[r2SCAN+rVV10] ISb5Sr8 in I-4: shear modulus = 22 GPa, Young's modulus = 53 GPa
[r2SCAN meta-GGA] CuMg3Pd in Cmcm: calculated density = 4.79 g/cc, E_compound − E_competing phases = 38 meV per atom, cohesive energy per atom = 2.95 eV per atom, D(EF) = 0.30 per eV per atom
[r2SCAN meta-GGA] 2H-barium manganese trioxide in P63/mmc: cell volume per atom = 13.6 Å^3/atom [measured: volume = 13.54 Å³/atom (diffraction)]
[HSE06 hybrid DFT] Ca5O6Zn in C2/m: calculated band gap Eg = 5.22 eV
[r2SCAN, with faces that a learned potential relaxed and DFT didn't] Fe3Ga3Mn2 in Cm: nanoparticle formation energy ΔEf at a size of 5 nm, using slab models relaxed only with a machine-learned interatomic potential = 0.072 eV per atom
[r2SCAN meta-GGA] MnPd7 in Fm-3m: shear modulus = 57 GPa, Young's modulus = 155 GPa
[r2SCAN meta-GGA] CaO6V4 in Cmcm: largest local moment = 1.71 μB, saturation magnetization = 0.00 T, energy gain of the FM state over the most stable alternative spin configuration = -180 meV per magnetic atom
[r2SCAN meta-GGA] Mg2Ge2As3P in C2: calculated density = 3.89 g/cc, E_compound − E_competing phases = 12 meV per atom, cohesive energy per atom = 3.26 eV per atom
[r2SCAN meta-GGA] MgO2Zn in P3m1, gap: HSE06, wavelength: 589, thickness: 500: calculated Kane energy EP of the lowest direct interband transition = 3.32 eV
[r2SCAN meta-GGA] HfN5Tm4 (310) surface in I4/m: surface energy per unit area = 1.39 J/m2
[r2SCAN+rVV10] Cd4HgSSe4 in Imm2: shear modulus = 14 GPa, Young's modulus = 39 GPa
[r2SCAN meta-GGA] cubic perovskite O3SrTa (100) surface in Pm-3m: electron work function = 2.47 eV